{"formula": "ordered Mg0.25Hg0.25Cd0.5Te", "sg": "I-42m", "xc": "r2SCANh", "net moment [μB/atom]": 0.00}
{"formula": "Al2CaAs2O7", "sg": "R32", "xc": "DD-r2SCANH with spin-orbit coupling", "calculated band gap [eV]": 7.13}
{"formula": "BaSrMgWO6", "sg": "F-43m", "xc": "DFT-HSE06", "calculated band gap [eV]": 4.41}
{"formula": "orthorhombic Sr2Si", "sg": "Pnma", "xc": "DFT-r2SCAN", "electronic permittivity by r2SCAN": 12.45}
{"formula": "TiTa5C6", "sg": "C2/m", "case": "(10-1) surface", "xc": "the study of adsorption in HSE06+D4 (starting from r2SCAN's structures)", "adsorption energy of O by HSE06+D4 [eV]": 0.01}
{"formula": "(0 1 0)-oriented In2K3Te4 surface", "sg": "P-1", "xc": "DFT-r2SCAN", "surface energy [J/m2]": 0.17}
{"formula": "Rb2SeCl4", "sg": "I4/mmm", "xc": "DFT-r2SCAN", "shear modulus [GPa]": 7, "Young's modulus [GPa]": 18}
{"formula": "Ni13ZnGe8", "sg": "P3121", "xc": "DFT-r2SCAN", "density [g/cm³]": 8.84, "energy above competing phases [meV/atom]": 11, "cohesive energy [eV/atom]": 4.48, "states at Fermi level [per eV per atom]": 0.46}
{"formula": "Ti3W", "sg": "P4/mmm", "xc": "DFT-r2SCAN", "bulk modulus [GPa]": 134}
{"formula": "PbAg2BaS3", "sg": "P21/c", "xc": "r2SCAN+rVV10", "energy of the cheapest swap of two unlike atoms [eV]": -0.18}
{"formula": "Mn2YGe2", "sg": "I4/mmm", "observed": "density 6.63 g/cm³ (ThCr2Si2 type, powder, 293 K, from lattice constants, neutron diffraction)", "xc": "DFT-r2SCAN", "density [g/cm³]": 6.31, "cohesive energy [eV/atom]": 4.26}
{"formula": "W2VYO8", "sg": "P2/c", "xc": "r2SCAN+U", "net moment [μB/atom]": 0.33}
{"formula": "LSO (Lu2SiO5)", "observed": "density 7.4 g/cm³ (Ce-activated scintillator)", "xc": "DFT-r2SCAN", "density [g/cm³]": 7.42, "energy above competing phases [meV/atom]": -10, "cohesive energy [eV/atom]": 7.06}
{"formula": "KGe3P3", "sg": "Pmc21", "xc": "DFT-HSE06", "calculated band gap [eV]": 1.85}
{"formula": "In3AlO6", "sg": "R-3", "xc": "DFT-r2SCAN", "density [g/cm³]": 6.56, "energy above competing phases [meV/atom]": 25, "cohesive energy [eV/atom]": 4.97}
{"formula": "(0 1 1)-oriented ReHf3 surface", "sg": "Immm", "xc": "DFT-PBEsol", "surface energy [J/m2]": 2.13}
{"formula": "Ga3Fe5", "sg": "Fmm2", "xc": "DFT-r2SCAN", "elongation of the equilibrium shape": 1.05, "flatness of the equilibrium shape": 1.02, "share of the equilibrium shape on its main form of face [%]": 34, "mean surface energy of the equilibrium shape [J/m²]": 1.492, "formation energy of a 5 nm particle [eV per atom]": 0.092, "sphericity of the equilibrium shape": 0.92}
{"formula": "PbTl2S2", "sg": "P-3m1", "xc": "r2SCAN+rVV10", "energy of formation [eV/atom]": -0.51}
{"formula": "Ga8Co2Mn", "sg": "Cmmm", "xc": "DFT-r2SCAN", "remark": "the magnetic order is undecided", "largest atomic moment [μB]": 2.91, "magnetisation [T]": 0.00, "size of the spin polarisation at Fermi level [%]": 0.00, "lead of parallel spins over the best other order [meV per magnetic atom]": -2}
{"formula": "MnHfSi", "sg": "Pnma", "xc": "DFT-r2SCAN", "largest atomic moment [μB]": 3.06, "magnetisation [T]": 0.00, "size of the spin polarisation at Fermi level [%]": 0.00, "lead of parallel spins over the best other order [meV per magnetic atom]": -65}
{"formula": "TaTiLuO6", "sg": "P21/c", "xc": "DFT-r2SCAN", "volume [Å³/atom]": 11.5}
{"formula": "GaBiS3", "sg": "Ama2", "xc": "HSE06+D3", "energy of formation [eV/atom]": -0.56}
{"formula": "ordered Ga0.5Al0.5As0.5P0.5", "sg": "R3m", "xc": "DFT-HSE06", "calculated least direct gap [eV]": 2.17, "calculated band gap with spin-orbit coupling [eV]": 1.83, "energy above competing phases [meV/atom]": 18}
{"formula": "InPdCa", "sg": "P-62m", "xc": "DFT-r2SCAN", "bulk modulus [GPa]": 69}
{"formula": "ordered CdGeAs1.5P0.5", "sg": "C2", "xc": "DFT-r2SCAN", "electronic permittivity by r2SCAN": 13.54}
{"formula": "Mn8CoNi9Al18", "sg": "C2/m", "xc": "DFT-r2SCAN", "volume [Å³/atom]": 12.6}
{"formula": "(0 1 5)-oriented Pt4Pd surface", "sg": "Immm", "xc": "DFT-r2SCAN", "work function [eV]": 5.60}
{"formula": "MoAlB MAB phase", "sg": "Cmcm", "observed": "formation enthalpy -132 kJ/mol, or -0.456 eV/atom (layered orthorhombic MoAlB, ceramic, 298 K, thermal analysis and calorimetry with literature data for MoB and Al)", "xc": "r2SCAN+rVV10", "energy of formation [eV/atom]": -0.48}
{"formula": "Al8Mn4Zr", "sg": "I4/mmm", "xc": "r2SCAN, from the Fermi surface", "mean plasma frequency [eV]": 3.33}
{"formula": "MgZn15O16", "sg": "Cm", "xc": "B3LYP", "density [g/cm³]": 5.34, "energy above competing phases [meV/atom]": 1}
{"formula": "Ga2Sr3P4", "sg": "C2/c", "observed": "density 3.931 g/cm³ (monoclinic, single crystal, 200 K, X-ray density)", "xc": "DFT-r2SCAN", "density [g/cm³]": 3.89, "energy above competing phases [meV/atom]": -14, "cohesive energy [eV/atom]": 3.79}
{"formula": "N6SO2", "sg": "C2/c", "xc": "r2SCAN+rVV10", "net moment [μB/atom]": 0.00}